MgHgSeTe [R3m, no. 160], sheared by +2.25% between the [11-20] and [0001] axes
functional: DFT-LDA
strain-induced change in total energy: 0.454 meV/atom
shear component of the stress tensor: 0.221 GPa

CdCa5O6 [Cm, no. 8]
functional: DFT (PBEsol)
remark: doubtful
directionally averaged hole effective mass (harmonic mean): 2.066 mₑ

HfZrS4, sheet, +3% uniaxial strain in its plane, at right angles to a shortest lattice vector, other dimensions held
functional: GLLB-SC
directionally averaged hole effective mass (harmonic mean): 0.320 mₑ

Pb2FeTaO6 [Fm-3m], +3% uniaxial strain along [111], other dimensions held
functional: r²SCAN0
remark: not the ground state
maximum spin magnetic moment on a single atom: 4.321 Bohr magnetons
lab value: unstrained Pb2FeTaO6 (alloy, R3m): ordered moment 3.08 μB (for Fe, 10 K, neutron powder diffraction)

TiNbSi4 [Amm2]
functional: DFT (PBE)
ΔHf: -0.48 eV per atom

Pb2Se2VO8Cl [P2_1, no. 4]
functional: DFT (PBEsol)
mean atomic volume: 15.5 Å³/atom
lab value: volume 15.75 Å³/atom (293 K, diffraction)

SiO2 [Fd-3m, no. 227], +3.6% [001] uniaxial strain
functional: GW (G0W0 from PBE)
calculated band gap: 8.43 eV
lab value: unstrained SiO2 (phase not stated): band gap 9.0 eV (indirect)

Pb8SSe7 [Amm2, no. 38]
functional: rev-vdW-DF2
lattice constant a: 12.32 Å
unit-cell parameter b: 8.679 Å
lattice constant c: 8.683 Å
ρ_calc: 8.018 g cm⁻³
mean NN distance: 3.038 Å
distance from sulfur to the closest atom in its first coordination shell: 2.973 Å